According to PET-MAD-S 1.6 (machine-learned potential), monoclinic Zr2TiSnS8 (C2/m, No. 12) (+0.8% biaxial strain in the (100) plane) has a mean atomic volume of 23 Å^3/atom.
According to GGA-PBEsol, a nanosheet of Hf2SnS3Se3 has a theoretical minimum vertical band gap of 0.838 eV.
At the vdW-DF-C09 level, orthorhombic ordered W0.25Mo0.75S2 (Imm2, No. 44) (+1% biaxial strain in the (010) plane) (remark: doubtful) shows an electron effective mass of 0.62 m_0.
According to PBE+D3(BJ), trigonal CuAl2SnO6 (P-3m1, No. 164) has a theoretical E_gap of 0.0 eV.
At the GGA-PBEsol level, orthorhombic LiGaS2 (lithium gallium disulfide) (Pca21, No. 29) shows a D_calc of 2.861 g cm⁻³, a mean distance to the closest neighbouring atom of 2.271 Å, an a of 6.552 Å, a cell parameter along the b axis of 8.119 Å and a unit cell dimension c of 6.144 Å. In the lab, LiGaS2 (Pna21) shows a density of 2.94 g/cm³ (calculated X-ray density).
At the LDA level, rhombohedral NaAsF4 (R-3m, No. 166) (remark: doubtful) shows an electron effective mass of 1.81 m_0.
At the rigid-ion Morse (force field) level, Si2GeO6 (C222) (+2% uniaxial strain along [100]) shows a mean atomic volume of 15 Å^3/atom.
At the r²SCAN level, Pd5TlAs (P4/mmm) (-2% uniaxial strain along [100]) shows a unit cell dimension c of 7.156 Å, a D_calc of 11.66 g cm⁻³, a mean distance to the closest neighbouring atom of 2.592 Å, a shortest Pd–neighbor distance in the first coordination shell of 2.476 Å, a distance from Pd to its farthest first-shell neighbor of 2.935 Å and an average strain perpendicular to the loading direction of 0.850 %. As measured, unstrained Pd5TlAs (P4/mmm) has a = 4.001, c = 7.043 Å (powder XRD).
At the GGA-PBE level, a nanosheet of VS2 (vanadium(IV) sulfide) shows a mean distance to the closest neighbouring atom of 2.364 Å, a thickness t measured between outermost atomic centres of 2.981 Å, an a of 3.178 Å and an average V-site bond length (6 nearest neighbors) of 2.364 Å.
At the LDA level, tetragonal MgScGaC2 (P-4m2, No. 115) shows a formation enthalpy of 0.5 eV per atom.
According to rev-vdW-DF2, monoclinic Sn3Pb3SeS2Te3 (Cm, No. 8) (remark: doubtful: the gap is so narrow that the bands may be inverted) has an electron effective mass of 0.13 m_0.
According to PET-OMat-S (machine-learned potential), hexagonal SrAlSn (P-6m2, No. 187) (remark: without LO-TO splitting) has a maximum zone-center phonon frequency (no LO-TO splitting) of 323 cm⁻¹.
According to LDA, hexagonal SnC (tin monocarbide) (P63/mmc, No. 194) has a formation enthalpy of 1.3 eV per atom.
According to GGA-PBE, tetragonal RbN2 (I4/mmm, No. 139) (remark: without LO-TO splitting) has a maximum zone-center phonon frequency (no LO-TO splitting) of 1835 cm⁻¹.
According to MACE-MPA-0 (machine-learned potential), AlTaO4 (P-4m2) has a mean atomic volume of 10 Å^3/atom. In experiments on AlTaO4 (C2/m), the volume is 11.73 Å³/atom (diffraction).
According to MACE-MPA-0 (machine-learned potential), HfV3O8 (Immm) has a mean atomic volume of 11 Å^3/atom.
According to LDA (VWN), trigonal SrMn2As2 (P-3m1, No. 164) (remark: not the ground state) has a magnetic moment of 0.9 Bohr magnetons per atom.
At the rev-vdW-DF2 level, CdSn3S4 (P4mm) (at 2 GPa) shows a near-Fermi-level density of states (DOS, window half-width ≈ 0.2 eV) of 0.170 states/eV per atom.
At the GGA-PBEsol level, Li2VNbO6 (Fm-3m) shows a formation enthalpy of -2.4 eV per atom.
At the LDA level, orthorhombic CsAsCl4 (Cmmm, No. 65) (remark: doubtful) shows an orientationally averaged effective hole mass (harmonic average) of 1.410 m_0.
According to GGA-PBE, orthorhombic CoAs (cobalt monoarsenide) (Pnma, No. 62) (-1.5% biaxial strain in the (001) plane) has a distance from As to its farthest first-shell neighbor of 2.514 Å and a lattice strain perpendicular to the (001) planes of 1.641 %.
At the HSE level, cubic GeHfO3 (Pm-3m, No. 221) shows a theoretical minimum vertical band gap of 2.903 eV.
At the HSEsol level, B2 rubidium iodide shows a theoretical minimum vertical band gap of 4.447 eV. Measurements on RbI (rocksalt, Fm-3m) find a band gap of 6.1 eV.
At the GGA-PBEsol level, rhombohedral LuGaAl2O6 (R3, No. 146) shows an electron effective mass of 0.36 m_0.
At the Tersoff (force field) level, orthorhombic ordered Si0.5Ge0.5 (Pmma, No. 51) shows a mean atomic volume of 21 Å^3/atom.
At the GGA-PBE level, orthorhombic LiTi3O4 (Cmmm, No. 65) (at 5 GPa) shows a near-Fermi-level density of states (DOS, window half-width ≈ 0.2 eV) of 0.441 states/eV per atom.
At the PBE+D3(BJ) level, trigonal ZrSe2 (zirconium(IV) selenide) (P-3m1, No. 164) shows a G_Hill of 26.68 GPa, an aggregate Young's modulus Y (VRH) of 64.04 GPa, a C11 of 110.6 GPa, a C12 of 22.21 GPa, a C13 of 8.79 GPa and a C33 of 48.74 GPa.
At the SevenNet-l3i5+D3(BJ) (machine-learned potential) level, tetragonal Ge2CO2 (I-4m2, No. 119) (-0.5% biaxial strain in the (001) plane) (remark: doubtful: it relaxed to a cell whose proportions differ from the given one's by over 8%; without LO-TO splitting) shows a maximum zone-center phonon frequency (no LO-TO splitting) of 697 cm⁻¹.
At the PET-OMAD-S (machine-learned potential) level, hexagonal BaAlGe (P-6m2, No. 187) shows a mean atomic volume of 28 Å^3/atom.
At the GGA-PBE level, wurtzite ZnS (P63mc) (+2% biaxial strain in the (0001) plane) shows a lowest ω_opt(Γ) (< 0 if imaginary) of 68.18 cm⁻¹ and a relative permittivity ε_r (electronic contribution, averaged over directions) of 5.869. Experiment gives unstrained ZnS (F-43m) an electronic permittivity of 5.13.
At the LDA level, TaNb2Ru9 (P4/mmm) (-2.4% uniaxial strain along [110]) shows a theoretical E_gap of 0.0 eV.
At the r²SCAN level, rutile SnO2 (P42/mnm) shows a mean atomic volume of 12 Å^3/atom. In experiments on SnO2 (P42/mnm), the volume is 11.92 Å³/atom (diffraction).